Computed values

formula  space group  case  measured  method  remark  result
HfTa$_2$C$_3$  Cmmm  -  -  PBEsol  -  V/N 11.3 A^3/atom
GaS  P6$_3$mc  +1.12% shear, axes [1$\bar{1}$00] and [11$\bar{2}$0]  -  r²SCAN+rVV10  -  hole effective mass m$_h$* harmonically averaged over directions 0.426 m₀
SnGeN$_2$  Ima2  -0.5% (001) biaxial strain  -  PET-OMAD-S+D3(BJ) (machine-learned potential)  -  strain energy per atom 0.522 meV atom⁻¹; average in-plane stress (tensile positive) -1.262 GPa
Ta$_2$NbN$_3$  P$\bar{6}$m2  -  -  PBE  -  lattice parameter along the a axis 2.952 Å; lattice constant c 8.676 Å; density 12.60 g/cm^3; average nearest-neighbour interatomic distance 2.233 Å
TaSi$_2$  I4/mmm  -  -  r²SCAN  doubtful: differences from other cells or methods may come from unequal k-meshes, smearings or other settings; without LO-TO splitting  highest-frequency Γ mode without LO–TO splitting 349 cm-1
InVTe$_4$  P2$_1$/m  in the ferromagnetic phase  -  PBE+D3(BJ)  -  lattice parameter along the a axis 6.974 Å; b 3.661 Å; lattice constant c 12.86 Å; density 6.970 g/cm^3; average nearest-neighbour interatomic distance 2.784 Å; angle β between the conventional lattice vectors a and c 101.1 deg
BaAgVF$_6$  P$\bar{3}$1c  -  -  PBE+U  -  lattice parameter along the a axis 5.944 Å; lattice constant c 10.60 Å
MgCdSn$_2$O$_4$  Pm  -  -  r²SCAN+rVV10  doubtful: it includes the strain energy of another functional's geometry  enthalpy of formation -1.66 eV/atom
GeSi2N4  Pm  -1.5% uniaxial strain along [010]  -  GFN1-xTB (tight binding)  -  calculated energy band gap 3.91 eV
BiSb$_3$Se$_3$Te$_3$  -  nanosheet, uniaxial strain of +3% in the sheet plane, transverse to the shortest primitive vector, no Poisson relaxation  -  HSE06@PBE  -  calculated direct gap E$_g$,dir 1.343 eV
SnSi3  Fmm2  -  -  PBEsol  -  longest Sn–X distance (X = first-shell neighbor) 2.619 Å
InGaSe$_2$  R3m  -1% (0001) biaxial strain  -  PBE+D3(BJ)  without LO-TO splitting  highest-frequency Γ mode without LO–TO splitting 272 cm-1
Ba$_3$SrMn$_4$O$_{12}$  P$\bar{3}$m1  -  -  PBE  not the ground state  maximum spin magnetic moment on a single atom 2.682 μB
B2 CoFe  Pm-3m  -  -  PBEsol  -  enthalpy of formation -0.04 eV/atom
PbSnO$_3$  P4mm  -  PbSnO3 (Fd-3m): volume 15.39 Å³/atom (diffraction)  PET-MAD-S 1.6 (machine-learned potential)  -  V/N 13.8 A^3/atom
InP  -  -  band gap 1.35 eV (sphalerite, at Γ)  GW (G₀W₀@PBE)  -  calculated energy band gap 1.04 eV
Ga$_2$AsSb  P3m1  keeping the Al$_2$AsSb lattice  -  WC  -  single-crystal elastic constant C44 26.71 GPa; VRH Poisson's ratio 0.256; polycrystalline longitudinal elastic wave velocity v$_l$ 4.318 km s⁻¹; transverse sound velocity v$_t$ of the polycrystalline aggregate 2.473 km s⁻¹; elastic-constant Debye temperature T$_D$ 274.8 K
Tl2CsScF6  I4/m, no. 87  -  -  WC  -  calculated direct gap E$_g$,dir 4.134 eV
VSbO$_5$  Amm2  -  -  PBE  -  V/N 13.0 A^3/atom
Ga2AlP3  I-4m2  -  -  GFN1-xTB (tight binding)  without LO-TO splitting  highest-frequency Γ mode without LO–TO splitting 385 cm-1
Hf$_2$InC MAX phase  P6$_3$/mmc  +3% (0001) biaxial strain  -  PET-MAD-S 1.6 (machine-learned potential)  -  V/N 18.3 A^3/atom
purple plague (AuAl$_2$)  -  -0.8% uniaxial strain parallel to [001]  unstrained AuAl2 (Fm-3m): volume 18.00 Å³/atom (diffraction)  PBE+D3(BJ)  -  V/N 18.0 A^3/atom
perovskite-type RbNbO3  Amm2  -4.5% biaxial strain in the (001) plane  unstrained RbNbO3 (Amm2): volume 13.63 Å³/atom (300 K, diffraction)  PET-OMat-S (machine-learned potential)  -  V/N 13.9 A^3/atom
CdBe$_4$S$_3$Se$_2$  R3m  -  -  r²SCAN  -  V/N 17.5 A^3/atom